* Cd2Si2AsP3 (30-1) surface [C2, #5]: the study of adsorption in HSE06+D4 (starting from r²SCAN's structures) HSE06-D4 adsorption energy of CO -0.47 eV
* BaSr3Zr4O12 [P4/mmm]: r2SCAN meta-GGA volumetric mass density 5.51 g/cc, E_hull (compound itself excluded from the hull) 38 meV per atom, energy of cohesion 6.77 eV atom⁻¹
* MoAl4 [Cm]: r2SCAN meta-GGA V/N 15.8 Å³/atom
* NdMn2Si2 [I4/mmm]: r2SCAN meta-GGA (remark: 4f moments left out) max. atomic moment 3.42 Bohr magnetons, saturation magnetic polarisation Js 0.00 T, unsigned degree of spin polarisation at EF 0.00 %, energy by which FM order is favored over the best competing order -82 meV per magnetic atom; vs experiment: ordered moment 2.83 μB (for Nd, 1.6 K, neutron diffraction), saturation moment per atom 1.03 μB (ThCr2Si2 type, powder, 4.2 K, at 20 kOe, Faraday method)
* Mg4Al6O12Te (110) surface [I-43m, #217]: r2SCAN meta-GGA (remark: may be polar) surface energy per unit area 1.76 J m⁻²
* KLiSe [P4/nmm]: r2SCAN meta-GGA incompressibility 26 GPa
* ordered Sn0.9375Si0.0625S2 (02-21) surface [R-3m, #166]: r2SCAN meta-GGA surface energy per unit area 0.40 J m⁻²
* VFe2B4 [Immm], (001) surface: r2SCAN meta-GGA Ead (intact H2O, r2SCAN) -0.56 eV
* YAu2Si2 [I4/mmm, #139]: DFT-LDA incompressibility 139 GPa
* ordered Mg0.25Cd0.75Te [Amm2, #38], Sn-for-Te substitution: the study of a defect (r²SCAN+rVV10, against HSE06's band edges, with one trapped carrier's self-interaction removed) E_form (mid-gap Fermi level, growth conditions favoring the defect) 1.94 eV
* Ca2BiCrO6 [P2_1/c, #14]: r²SCAN+U incompressibility 156 GPa
* Bi14MoO24 [P1], interstitial C: the study of a defect (r²SCAN, against HSE06's band edges) E_form (mid-gap Fermi level, growth conditions favoring the defect) 1.17 eV, energy to form the interstitial from its elemental reservoir at a mid-gap Fermi level 0.37 eV
* K2Mg(CO3)2 (0001) surface [R-3m, #166]: HSE06, as a correction to r²SCAN+rVV10 HSE06 ionization potential 4.67 eV, electron affinity (EA) from the HSE06 hybrid functional -1.50 eV
* In2Al4O9 [P-3c1]: r2SCAN meta-GGA incompressibility 224 GPa
* Ti3Si [P63/mmc], dilute Ir solute: r2SCAN meta-GGA solution enthalpy ΔH_sol of iridium -1.76 eV, solution energy of Ir at the solubility limit 0.69 eV, ΔV per Ir atom 1.8 Å³
* La5Ge4 [Pnma, #62]: r2SCAN meta-GGA average energy of a set of vacancies 1.15 eV
* TiRh4 (231) surface [I4/m, #87]: r2SCAN meta-GGA surface energy per unit area 2.47 J m⁻²
* KP [P2_12_12_1, #19]: r²SCAN+rVV10 ΔHf -0.56 eV atom⁻¹
* ZrNiAl [P-62m]: r²SCAN+rVV10, for its lowest face E_surf 2.21 J m⁻², work function 4.28 eV
* ScZr8Nb7C16 [P-1, #2]: GGA-PBEsol volumetric mass density 7.08 g/cc, E_hull (compound itself excluded from the hull) 2 meV per atom, D(EF) 0.27 per eV per atom
* Ti8N7 [Fm-3m, #225]: r2SCAN meta-GGA incompressibility 264 GPa
* Y4Mg3Sn [R-3m, #166]: r²SCAN+rVV10 incompressibility 52 GPa
* RhB12S11O54 [P1, #1]: r²SCAN+rVV10 (remark: the magnetic order is undecided) magnetization M 0.01 Bohr magnetons per atom
* CaLu2S4 [Pnma, #62], start: r²SCAN: G0W0 from r²SCAN minimum direct G0W0 band gap (r2SCAN starting point) 3.09 eV, smallest vertical gap minus band gap by single-shot GW on r2SCAN orbitals 0.00 eV